Compound  Symmetry  Case  Theory  Mean atomic volume [Å3/atom]  measured
HfNb3O8  I-42m  -  PBE  11  -
O₁₃V₆  C2/m, No. 12  -1.5% equibiaxial strain in (001)  PBE  12  unstrained O13V6 (C2/m): volume = 11.49 Å³/atom (diffraction)
γ-AlTi  -  -  MEAM (force field)  17  -
Cs2ZrCl6  Fm-3m  -  PBE  35  volume = 31.31 Å³/atom (diffraction)
B₅GaN₅P  P3m1, No. 156  -1.2% equibiaxial strain in (0001)  PET-OMat-S (machine-learned potential)  8  -
CdK₂Sb₂Sr  Pmc2₁, No. 26  -  r²SCAN  34  -
ordered Ge₀.₁₂₅Si₀.₈₇₅C  P3m1, No. 156  -  PBE  11  -
BaCdPF  P4/nmm  +4.5% biaxial strain in the (001) plane  PBE  24  -
2H-CuInO2  P63/mmc  -  PBEsol+D3  13  CuInO2 (R-3m): volume = 13.60 Å³/atom (diffraction)
rock salt PbSe  -  -  PBE  30  volume = 28.45 Å³/atom (120 K, diffraction)
orthorhombic tridymite (SiO2)  C2221  -  BKS (force field)  15  volume = 15.08 Å³/atom (diffraction)
ordered Cd₀.₂₅Zn₀.₇₅O  R3m, No. 160  -  MACE-MPA-0 (machine-learned potential)  13  -